Calculated properties

In experiments on KCuZrSe3 (Cmcm), the band gap is 0.9 eV (powder, diffuse reflectance). HSE06 predicts that KCuZrSe₃ in #63 has an Eg^HSE06 of 0.91 eV.